First-principles data

scandium digermanide (Cmcm, no. 63) by r2SCAN meta-GGA -> volume 18 Å³/atom
HfRhIn5 (P4/mmm), at 0.5 GPa by MACE-MPA-0 (machine-learned potential) -> volume 22 Å³/atom
L12 FePd3, pressure: 2.5 GPa by HSEsol -> volume 14 Å³/atom
CsNaZnS2 (C2/c, no. 15), -3% uniaxial deformation along [100] by DFT (PBEsol) -> volume 26 Å³/atom
Al3N2As (I-4m2), -1.5% biaxial strain in the (001) plane by TM -> volume 14 Å³/atom
Cs2PdO2 (Immm, no. 71) by r2SCAN meta-GGA -> volume 20 Å³/atom
Fe2Rh5Si (Pbam, no. 55) by BEEF-vdW -> volume 14 Å³/atom
ordered Sn0.375Ge0.3125Si0.3125 (P3m1, no. 156), (0001) in-plane biaxial strain of -1% by PET-OMat-S+D3(BJ) (machine-learned potential) -> volume 26 Å³/atom
ordered Hf0.5Zr0.5Se1.75Te0.25 (Pm, no. 6) by HSE06+D3 -> volume 26 Å³/atom
Sc2GeTe4 (Fd-3m, no. 227) by HSE06 hybrid DFT -> volume 32 Å³/atom
AuSi4Sb2 (C2/m), -1% biaxial strain in the (001) plane by PET-OMAD-S (machine-learned potential) -> volume 21 Å³/atom
Mg3P2O8 (Cmce) by DFT (PBEsol) -> volume 10 Å³/atom; vs experiment: Mg3P2O8 (P21/c): volume 12.24 Å³/atom (296 K, diffraction)
Mn3Pt (Pm-3n), spins parallel by DFT (PBEsol) -> volume 12 Å³/atom; vs experiment: Mn3Pt (Pm-3m): volume 14.08 Å³/atom (diffraction)
Mn6NiBi2 (P-62m, no. 189) by MACE-MPA-0 (machine-learned potential) (remark: doubtful: it relaxed to a cell whose proportions differ from the given one's by over 8%) -> volume 17 Å³/atom
beta-Al2TiO5 (Cmcm), +2% uniaxial strain along [001] by MACE-MPA-0 (machine-learned potential) -> volume 11 Å³/atom
hexagonal diamond silicon (P6_3/mmc, no. 194) by modified Tersoff (force field) -> volume 20 Å³/atom; vs experiment: Si (Fd-3m): volume 20.02 Å³/atom (diffraction)
Sr2Pd2Al (Fdd2, no. 43), (001) in-plane biaxial strain of -1% by r2SCAN meta-GGA -> volume 24 Å³/atom; vs experiment: unstrained Sr2Pd2Al (Fdd2): volume 24.52 Å³/atom (293 K, diffraction)
TiIrRhAl (I-4m2) by DFT (PBEsol) -> volume 14 Å³/atom
Ca4BiTe2Br (Cmme) by r2SCAN meta-GGA -> volume 32 Å³/atom
ZrS3 (Cmcm), at 1.5 GPa by optB86b-vdW -> volume 20 Å³/atom
Li2BeSiTe4 (P1, no. 1), (001) in-plane biaxial strain of +4.5% by DFT (PBEsol) -> volume 30 Å³/atom
Ba2LaRuO6 (R-3, no. 148), -0.8% uniaxial deformation along [1-100] by SevenNet-l3i5 (machine-learned potential) -> volume 16 Å³/atom; vs experiment: unstrained Ba2LaRuO6 (P-1): volume 15.59 Å³/atom (diffraction)
Mg7Cd (P-6m2) by HSE06 hybrid DFT -> volume 22 Å³/atom
Pb5SnZnSe7 (R3m, no. 160), -1% uniaxial deformation along [0001] by PET-OMAD-S (machine-learned potential) -> volume 26 Å³/atom
Cd4CuO5 (R3m, no. 160), pressure: 8 GPa by r2SCAN meta-GGA -> volume 14 Å³/atom
Ta2Ir5RuGe4 (I4/mmm, no. 139) by MACE-MPA-0 (machine-learned potential) -> volume 15 Å³/atom
Fe3PtNi2 (Cmmm, no. 65) by EAM (force field) -> volume 12 Å³/atom
ytterbium dodecaboride (Fm-3m, no. 225) by r2SCAN meta-GGA -> volume 8 Å³/atom; vs experiment: volume 7.99 Å³/atom (293 K, diffraction)
ordered AlSiTe0.5Se0.5 (P2/m, no. 10) by r2SCAN+rVV10 -> volume 25 Å³/atom
Pb4SnSe3Te2 (R3m, no. 160), (11-20) in-plane biaxial strain of +0.75% by DFT (PBEsol) -> volume 30 Å³/atom
Cd2GeS4 (I-42m, no. 121) by HSE06 hybrid DFT -> volume 26 Å³/atom
tetrataenite (NiFe), -1.5% uniaxial deformation along [100] by EAM (force field) (remark: not the ground state) -> volume 10 Å³/atom; vs experiment: unstrained NiFe (P4/mmm): volume 11.49 Å³/atom (diffraction)